NaLiNb2O6 (space group R3) by PBEsol => atomic volume 11.4 A^3/atom
Cd2HgS2Se (space group P3m1), Mn_Cd (next to 3 S and 1 Se), sublattice concentration 1/8 by HSE06 => theoretical widest band gap in the vicinity of the Fermi level 0.950 eV, theoretical energy gap between occupied and unoccupied states 0.950 eV, total spin moment ms of the cell 5 μB, maximum spin magnetic moment on a single atom 4.468 μB
InGaN2 (space group I-42d) by HSE06@PBE => theoretical bandgap energy 1.27 eV; vs lab value: In0.5Ga0.5N (alloy, wurtzite, P63mc): band gap = 1.75 eV (film, 295 K, optical absorption)
B2 CoFe, Ru_Co, doped with 6.25% ruthenium by PBE => a-axis length 2.852 Å, mean dopant-site bond length (CN = 8) 2.514 Å, relative change in mean atomic volume 1.097 %
W2Mo2Se5Te3 (space group P3m1), neutral Cu_i, 36-site supercell, all Δμ = 0 relative to the elemental phases by vdW-DF-C09 (remark: doubtful: it includes the strain energy of another functional's geometry) => E_form 2.05 eV
Pt3Hg (space group Pm-3m), Ga_Hg, sublattice concentration 1/8 by MACE-MPA-0 (machine-learned potential) => substitution energy -1.99 eV
TiFeSb (space group F-43m), (110) surface plane, 6.2-Å-thick slab by PBEsol => E_surf 1.75 J m-2
CoNiAl5 (space group Cm) by r2SCAN => mean density of states in a window of roughly ±0.2 eV centred on EF 0.469 states/eV per atom